DFT results

Q: What does DFT (r2SCAN) give for Cs2LiTaS4 (C2)?
A: The heat of formation is -1.51 eV atom⁻¹.

Q: What does HSE06+D3 give for wurtzite BeS (P6_3mc)?
A: The calculated band gap is 4.49 eV.
As measured, BeS (F-43m) has a band gap of 5.5 eV.

Q: What does DFT (r2SCAN) give for GaSc2ZnCuO6 (P2/m)?
A: The cell volume per atom is 11.8 Å^3/atom.

Q: What does DFT (r2SCAN) give for Ru4KSb12 (Im-3)?
A: The heat of formation is -0.26 eV atom⁻¹.

Task: estimate the DFT (r2SCAN) result for the (001) surface of Rh2SnTe (Pmn21).
Answer: r2SCAN E_ads(H2, molecular) -0.46 eV

Q: What does r2SCAN+rVV10 give for VBa3Se5 (I4/mcm) (remark: the magnetic order is undecided)?
A: The total magnetic moment per atom is 0.11 μB per atom.

Q: What does hybrid DFT (HSE06) give for ZnSrO2 (P-4m2)?
A: The calculated Eg^dir is 2.55 eV.
Experiment gives ZnSrO2 (Pnma) a band gap of 3.95 eV (nanostructure, optical absorption edge).

Q: What does DFT (r2SCAN) give for double perovskite TmSr2SbO6?
A: The G is 84 GPa and the elastic modulus is 213 GPa.

Q: What does r2SCAN+rVV10 give for CsAu (Fm-3m)?
A: The total magnetic moment per atom is 0.00 μB per atom.

Q: What does a fit to the RPA's screening (on r2SCAN's bands) give for Sc2TeSe2 (Fdd2)?
A: The range-separation parameter μ is 1.23 Å⁻¹.

Task: estimate the DFT (r2SCAN) result for C15 ScAl2 (Fd-3m).
Answer: total magnetic moment per atom 0.00 μB per atom

Task: estimate the TASK result for WBeN2 (R3m).
Answer: calculated difference between the minimum direct gap and the fundamental gap with the TASK functional 0.12 eV

Task: estimate the DFT (r2SCAN) result for the Ir2Rh5Ta4Hf2Sb7(031) surface (P1) (remark: may be polar).
Answer: surface energy γ 1.80 J m⁻²

Task: estimate the DFT (r2SCAN) result for GaFe2 (P-3m1).
Answer: highest magnetic moment on any atom 2.62 Bohr magnetons, magnetisation μ0M 1.57 T, magnitude of the spin polarisation P at the Fermi energy 21 % and ferromagnetic stabilization energy relative to the lowest competing magnetic order 116 meV per magnetic atom

Q: What does DFT (r2SCAN) give for Zr7Ge2C6 (P6_3/mmc)?
A: The cell volume per atom is 14.6 Å^3/atom.

Q: What does DFT (r2SCAN) give for the AlRe2Mg(001) surface (P4mm)?
A: The surface energy γ is 1.14 J m⁻².

Task: estimate the DFT (r2SCAN) result for the GaCu3Ni(31-1) surface (Cm) (NM calculation).
Answer: surface energy γ 1.47 J m⁻²

Q: What does RPBE give for the (132) surface of Y12Bi3RhSe8 (C2/m)?
A: The ΔE_ads of undissociated N2 at the RPBE level is -0.50 eV.

Q: What does DFT (r2SCAN) give for Hf7PdO16 (Cc)?
A: The G is 96 GPa and the elastic modulus is 239 GPa.

Task: estimate the DFT (r2SCAN) result for Al3Os2 (I4/mmm).
Answer: mass density 11.21 g/cm³, E_hull (compound itself excluded from the hull) 12 meV atom⁻¹, E_coh 5.96 eV atom⁻¹ and density of states at the Fermi energy 0.29 per eV per atom

Task: estimate the DFT (r2SCAN) result for Hg2ZnBeTe4 (I-42m).
Answer: total magnetic moment per atom 0.00 μB per atom

Task: estimate the DFT (r2SCAN) result for CeSrBaO4 (Pnma).
Answer: heat of formation -3.25 eV atom⁻¹

Q: What does r2SCAN+rVV10 give for the CoZnP2S6(031) surface (P2_1)?
A: The surface energy γ is 0.34 J m⁻².

Task: estimate the DFT (r2SCAN) result for GaTiRh2 (C2/m).
Answer: G 87 GPa and elastic modulus 230 GPa

Q: What does r2SCAN+rVV10 give for ordered In0.5Al0.5Se (C2/c)?
A: The cell volume per atom is 27.8 Å^3/atom.

Q: What does DFT (r2SCAN) give for NbZn2Al (P4/mmm)?
A: The cell volume per atom is 15.0 Å^3/atom.

Task: estimate the DFT (r2SCAN) result for Al7Ta16NbO48 (Cm).
Answer: heat of formation -3.04 eV atom⁻¹

Task: estimate the DFT (r2SCAN) result for the CoFeSc(103) surface (Imma).
Answer: surface energy γ 2.17 J m⁻²

Task: estimate the hybrid DFT (HSE06) result for SnCaK2Se4 (I-42m).
Answer: calculated band gap 2.88 eV

Task: estimate the DFT (r2SCAN) result for Ta18N29 (Cm) (NM calculation).
Answer: cell volume per atom 13.0 Å^3/atom

Q: What does DFT (r2SCAN) give for a neutral N vacancy in Li13Zn11N12 (P3m1)?
A: The total magnetic moment change ΔM upon vacancy formation is 0.00 Bohr magnetons.

Q: What does DFT (r2SCAN) give for CrTa11Ge24 (C222)?
A: The highest magnetic moment on any atom is 2.71 Bohr magnetons, the magnetisation μ0M is 0.05 T, the magnitude of the spin polarisation P at the Fermi energy is 6 % and the ferromagnetic stabilization energy relative to the lowest competing magnetic order is 13 meV per magnetic atom.